DFT results

LaCaCsBr₆ [P312]
functional: PBEsol
volume per atom: 42.5 Å3/atom

YB₂C₂ [I4/mcm]
functional: OFR2
volume per atom: 10.2 Å3/atom

Mo2InC [P-6m2]
functional: PET-OMAD-S (machine-learned potential)
volume per atom: 14.1 Å3/atom

Be₃Mg₂S₂Se₃ [R3m]
functional: r2SCAN
volume per atom: 19.4 Å3/atom

HfLi₂I₆ [R3̄]
functional: vdW-DF3-opt2
volume per atom: 33.5 Å3/atom

Bi₂MgO₆ [P3̄1m]
functional: r2SCAN
volume per atom: 12.9 Å3/atom

Sn₅SSe₂Te₂ [R3m]
functional: MACE-MPA-0 (machine-learned potential)
volume per atom: 29.1 Å3/atom

cubic CaSiO₃ perovskite, -1% uniaxial strain along [001]
functional: HSE06
volume per atom: 9.0 Å3/atom
experiment: unstrained CaSiO3 (P-1): volume 13.36 Å³/atom (diffraction)

Ti₆Zr₃CN₂ [C2/m]
functional: MS-PBEl
volume per atom: 15.5 Å3/atom

SnHfO3 [R3m]
functional: SevenNet-l3i5 (machine-learned potential)
volume per atom: 14.7 Å3/atom

V₂Mg₂IBr₇ [Cm]
functional: rVV10
remark: not the ground state
volume per atom: 27.3 Å3/atom

TiGe₂O₆ [P3̄1m]
functional: TM
volume per atom: 9.7 Å3/atom

Mo₂Ti₂S₅Te₃ [P3m1], +0.75% uniaxial strain along [1-100]
functional: r2SCAN+D3(BJ)
volume per atom: 21.3 Å3/atom

alpha-Sn
functional: HSE06
volume per atom: 35.1 Å3/atom
experiment: volume 34.19 Å³/atom (diffraction)

In₂ScYN₄ [P4̄2m]
functional: HSE06
volume per atom: 15.8 Å3/atom

Zn4Pt2InAl [P-6m2]
functional: r2SCAN
volume per atom: 16.5 Å3/atom